First-principles data

AlCuZr$_2$ (space group Amm2, no. 38); DFT (r2SCAN); volume per atom: 18.7 Å^3/atom
ScNbNi14 (space group P4/mmm); DFT (r2SCAN); volume per atom: 11.4 Å^3/atom
Pt$_9$PdV$_2$ (space group P4/mmm, no. 123); DFT (r2SCAN); volume per atom: 14.9 Å^3/atom
AgY (space group Cmcm, no. 63); DFT (r2SCAN); volume per atom: 24.6 Å^3/atom; vs experimental value: AgY (Pm-3m): volume 23.52 Å³/atom (diffraction)
Pd$_5$P (space group C2/m, no. 12); DFT (r2SCAN); volume per atom: 14.9 Å^3/atom
Ga$_2$ZnAuSr (space group I-4m2, no. 119); DFT (r2SCAN); volume per atom: 20.8 Å^3/atom
Li2Pb2NpO6 (space group P-3); r2SCAN+rVV10; volume per atom: 15.8 Å^3/atom
Hf$_4$C$_2$S (space group R-3m, no. 166); DFT (r2SCAN); volume per atom: 15.6 Å^3/atom
RhYBC (space group P4/nmm, no. 129); DFT (r2SCAN); volume per atom: 13.2 Å^3/atom
Mg2Fe7O12 (space group C2/c); r2SCAN+U; volume per atom: 10.6 Å^3/atom
ordered Zr$_3$Ga$_{0.5}$Al$_{0.5}$ (space group P-6m2, no. 187); DFT (r2SCAN); volume per atom: 20.9 Å^3/atom
V9Fe3Ga4 (space group Pm); DFT (r2SCAN); volume per atom: 13.0 Å^3/atom
YLaGeS (space group R3m, no. 160); r2SCAN+rVV10; volume per atom: 25.7 Å^3/atom
PrK$_2$IO$_6$ (space group Fm-3m, no. 225); DFT (r2SCAN); volume per atom: 15.1 Å^3/atom
Sc3CoSi3 (space group C2/m); DFT (r2SCAN); volume per atom: 16.6 Å^3/atom
cubic vacancy-ordered double perovskite rubidium hexaiodotellurate(IV); r2SCAN+rVV10; volume per atom: 43.1 Å^3/atom
BiPd$_4$SrAs$_2$ (space group P4/mmm, no. 123); DFT (r2SCAN); volume per atom: 20.4 Å^3/atom
ordered SnSe$_{0.5}$S$_{0.5}$ (space group Pmn2$_1$, no. 31); r2SCAN+rVV10; volume per atom: 25.9 Å^3/atom
Pd$_{14}$VHf (space group P4/mmm, no. 123); DFT (r2SCAN); volume per atom: 15.1 Å^3/atom
Ca2Ir5InB2 (space group P4/mbm); DFT (r2SCAN); volume per atom: 14.8 Å^3/atom
Ba4CaZr5O15 (space group Cmmm); DFT (r2SCAN); volume per atom: 14.7 Å^3/atom
InTl$_2$NaI$_6$ (space group R3, no. 146); r2SCAN+rVV10; volume per atom: 39.8 Å^3/atom
RhNi$_2$Sr$_2$ (space group Immm, no. 71); DFT (r2SCAN); volume per atom: 20.7 Å^3/atom
Pt$_5$Pd$_2$Si$_3$ (space group Cmc2$_1$, no. 36); DFT (r2SCAN); volume per atom: 14.8 Å^3/atom
IrZn3 (space group Pmmn); DFT (r2SCAN); volume per atom: 13.7 Å^3/atom
Hf$_3$ScN (space group Pmn2$_1$, no. 31); DFT (r2SCAN); volume per atom: 18.7 Å^3/atom
Ru$_4$FeV$_3$ (space group R-3m, no. 166); DFT (r2SCAN); volume per atom: 13.3 Å^3/atom
EuSn(AsO4)2 (space group C2/m); DFT (r2SCAN); volume per atom: 14.2 Å^3/atom
copper cobalt tin selenide (space group I-4, no. 82); DFT (r2SCAN); volume per atom: 22.6 Å^3/atom; vs experimental value: Cu2CoSnSe4 (I-42m): volume 22.72 Å³/atom (diffraction)
Ag$_3$Ca$_7$N$_2$ (space group Cmmm, no. 65); DFT (r2SCAN); volume per atom: 23.5 Å^3/atom
Pt$_4$HfYSi$_2$ (space group Amm2, no. 38); DFT (r2SCAN); volume per atom: 16.6 Å^3/atom
Ag$_4$LaSr (space group Immm, no. 71); DFT (r2SCAN); volume per atom: 25.7 Å^3/atom